Experimentally, unstrained YRh2 (Fd-3m) has a volume of 17.56 Å³/atom (diffraction). At the PBEsol level, cubic Laves phase YRh2 (biaxial ε_∥ = -1.5%, (001) plane) shows a volume of 17.0 Å³/atom.